{"formula": "CoCuAl2", "sg": "Cmme", "xc": "r²SCAN", "average volume per atom [Å³ per atom]": 12.1}
{"formula": "Hf2ZrVN4", "sg": "Pmmm, no. 47", "case": "constrained to the Hf2ZrTiN4 lattice", "xc": "GGA-PBEsol", "longitudinal wave speed cL in a polycrystal [km s⁻¹]": 6.635, "transverse acoustic velocity vT in polycrystalline form [km s⁻¹]": 3.844, "Debye temperature from elastic constants [K]": 570.6}
{"formula": "Ge2Te5", "sg": "C2/m, no. 12", "case": "[100], [010] shear strain component = +5.4%", "xc": "SevenNet-l3i5 (machine-learned potential)", "total energy per atom referenced to zero strain [meV/atom]": 1.853, "shear stress τ [GPa]": 0.339}
{"formula": "Sr2SnO4", "sg": "P42/ncm, no. 138", "case": "(001) biaxial strain, ε = +3.6%", "xc": "LC-ωPBE", "calculated min. direct gap [eV]": 9.737, "lab value": "unstrained Sr2SnO4 (Cmce): optical gap 4.6 eV (roughly, at an unstated temperature, by optical absorption)"}
{"formula": "HfTiNb2Si8", "sg": "P2, no. 3", "xc": "r²SCAN", "mass density [g/cc]": 5.968, "average nearest-neighbour interatomic distance [Å]": 2.560, "lattice parameter along the a axis [Å]": 4.864, "lattice constant b [Å]": 8.409, "c [Å]": 4.964, "angle between the a and c axes of the conventional cell [°]": 119.2}
{"formula": "Ca3Cd2Ge4", "sg": "C2/m, no. 12", "xc": "WC", "average volume per atom [Å³ per atom]": 22.8}
{"formula": "Cs2KIrO6", "sg": "Fm-3m, no. 225", "xc": "DFT-LDA", "lowest zone-center optical phonon frequency (negative if imaginary) [1/cm]": 72.65}
{"formula": "SrZrTeO6", "sg": "P312, no. 149", "case": "at 9 gigapascals", "xc": "DD-r2SCANH", "calculated electronic band gap [eV]": 6.10}
{"formula": "RbLiZrF6", "sg": "P312", "xc": "PET-MAD-S 1.6 (machine-learned potential)", "ΔHf [eV/atom]": -3.69}
{"formula": "CsRb3P2Br10", "sg": "Pmm2, no. 25", "case": "at 1.5 gigapascals", "xc": "HSE", "remark": "doubtful", "effective mass of electrons [m₀]": 0.55}
{"formula": "Nb4PbGaC2", "sg": "P-6m2, no. 187", "xc": "TPSS", "optical reflectivity at a wavelength of 589 nm [%]": 51.11, "refractive index at a wavelength of 589 nm": 3.554, "optical extinction coefficient at a wavelength of 589 nm": 2.888, "refractive index at a wavelength of 193 nm": 1.823, "optical extinction coefficient at a wavelength of 193 nm": 2.562}
{"formula": "W3MoO12", "sg": "Pmm2, no. 25", "case": "(010) biaxial strain, ε = +1%", "xc": "GGA-PBEsol", "remark": "doubtful", "harmonic average of the effective mass of holes over crystal directions [m₀]": 1.646}